Calculated properties

orthorhombic BiSeBr (space group Pnma) by HSE06 hybrid DFT → computed minimum direct band gap 2.37 eV; vs experiment: BiSeBr (Pnma): smallest direct gap 1.54 eV (film, room-temperature photoluminescence peak)
rhombohedral Re₄TlRb₃Se₁₀ (space group R3), temperature: 300 by r2SCAN+rVV10 → κ_L,c(300 K) from DFT (r2SCAN) + phonon BTE 0.32 W m⁻¹ K⁻¹
cubic InRhRuZr₃ (space group F-43m) by a learned potential, on a structure that the potential relaxed and DFT didn't → MLIP-relaxed volume (no DFT relaxation) 19.10 A^3/atom, formation energy from a machine-learning potential on its own relaxed structure without DFT relaxation -0.514 eV atom⁻¹, MLP-predicted formation energy with respect to competing phases for a structure relaxed by the MLP only, without DFT 149 meV per atom
Zn11SiSb10 (space group P1) by r2SCAN meta-GGA → average volume per atom 24 A^3/atom
cubic Rh₇Y₄As₆ (space group Im-3m) by r2SCAN, with independent particles → film k at 365 nm 2.12, Re(ñ) of the film at 365 nm 2.64
orthorhombic Cu₂BaO₄ (space group Cmmm), temperature: 900, bands: hse06, carriers: electrons, doping: 19 by AMSET without the carriers' screening of phonons (r2SCAN's bands fitted to HSE06's, with spin-orbit coupling) → μ_n at 900 K from AMSET 2 cm²/(V s), AMSET electron mobility along the second-best axis at 900 K 2 cm²/(V s), relative contribution of polar optical phonons to electron scattering in the pure crystal at 900 K 99 %, intrinsic electron–polar-phonon scattering rate at 900 K 753.0 per ps, electron drift mobility μ computed using AMSET at a carrier density of 10¹⁹ cm⁻³ and 900 K 2 cm²/(V s), electrical conductivity σ calculated with AMSET for 10¹⁹ cm⁻³ electron doping at 900 K 3 S/cm
monoclinic Cu(CO)(HF)(BF₄) (space group P2₁/m) by r2SCAN+U+rVV10 → density ρ 2.72 g/cc, E_hull (compound itself excluded from the hull) 96 meV per atom
Ti4VC5 (space group I4/m) by DFT (PBEsol) → ΔH_f -0.8 eV atom⁻¹